First-principles data

[PBEsol] ordered Hg0.5Cd0.5Se (Pmc2_1) (remark: without LO-TO splitting): highest optical phonon frequency at Γ = 188 1/cm
[PBEsol] ordered Zn0.5Hg0.5PbO3 (R3): VRH shear modulus G = 46.90 GPa, isotropic Young's modulus in the Voigt–Reuss–Hill (VRH) scheme = 125.7 GPa, ω_max(Γ) of the simulation cell = 548.7 1/cm, ΔH_mix relative to ZnPbO3 (R3c) and HgPbO3 (R3c) = 9.992 meV atom⁻¹, Poisson's ratio (Voigt–Reuss–Hill average) = 0.340, longitudinal sound speed in the polycrystalline material = 4.461 km s⁻¹
[r²SCAN+D3(BJ)] CoAsO4 (C2/m), +2.4% biaxial strain parallel to (100): computed minimum vertical band gap = 1.857 eV
[r2SCAN] Hg5S4Se (R3m): heat of formation = -0.23 eV/atom
[r2SCAN] Mg2Zn4TeSSe4 (C2/m) (remark: without LO-TO splitting): highest optical phonon frequency at Γ = 307 1/cm
[LDA] Au3Cd2 (I4/mmm), lattice parameters set to Au3Ag2 values: computed E_gap = 0.00 eV
[PBEsol] NaTbO2 (I4_1/amd), -0.5% biaxial strain parallel to (001): cell length a = 4.580 angstrom, lattice constant c = 10.33 angstrom, density = 6.553 g/cm^3, ⟨d_NN⟩ = 2.291 angstrom, min. Na–1NN distance = 2.310 angstrom, first-shell Na bond distance (max.) = 2.310 angstrom; vs measured: unstrained NaTbO2 (α-LiFeO2 type, I41/amd): a = 4.631, c = 10.374 Å
[LDA] ZrPSe (Immm): V/N = 18.2 Å³ per atom
[r2SCAN] ordered GeTe1.75Se0.25 (P3m1): V/N = 27.0 Å³ per atom
[r2SCAN] ilmenite-type zinc metagermanate, -1.5% biaxial strain parallel to (11-20) (remark: without LO-TO splitting): highest optical phonon frequency at Γ = 730 1/cm
[r2SCAN] ordered AgHg2BSe1.5S2.5 (P1): heat of formation = -0.26 eV/atom
[PBEsol] TiAu4 (I4/m), +0.75% uniaxial strain along [100]: N(E) within ~0.2 eV of E_F = 0.666 states/eV per atom, strain-induced change in total energy = 0.234 meV atom⁻¹, uniaxial stress (tension positive) = 0.735 GPa
[vdW-DF2] beta-zirconium monosilicide (remark: without LO-TO splitting): highest optical phonon frequency at Γ = 341 1/cm
[HISS] ordered In0.5Al0.5P0.25As0.75 (R3m): computed minimum vertical band gap = 1.634 eV
[r2SCAN] LuSeF (P-6m2): mean high-frequency relative permittivity = 6.024, direction-averaged n(0) = 2.454, extraordinary minus ordinary refractive index = 0.046
[SevenNet-0 (machine-learned potential)] Hf2NiSi2 (Immm): V/N = 15.7 Å³ per atom
[revPBE0] 15R-silicon carbide, under uniaxial strain of +1.6% in the [11-20] direction: V/N = 10.5 Å³ per atom; vs measured: unstrained SiC (P3m1): volume = 10.35 Å³/atom (diffraction)
[HSE06] ordered CsSr0.5Ca0.5H3 (Fm-3m): computed E_gap = 4.09 eV
[PBEsol+D3(BJ)-ATM] InSn (P4/mmm) (remark: without LO-TO splitting): highest optical phonon frequency at Γ = 110 1/cm
[PET-OMAD-S (machine-learned potential)] ordered Mg0.5Zn0.5O (P4/nmm): V/N = 9.6 Å³ per atom
[r²SCAN+rVV10] ZrIrAl (P6_3/mmc): heat of formation = -0.79 eV/atom
[optB88-vdW] Ca3MgO4 (Pmmm): computed minimum vertical band gap = 4.029 eV
[HSE06] Ba2LuAsO6 (Fm-3m) (remark: doubtful: it includes the strain energy of another functional's geometry): heat of formation = -2.66 eV/atom
[AK13] CaSnC4N4S4 (C2): mean high-frequency relative permittivity = 3.496, direction-averaged n(0) = 1.870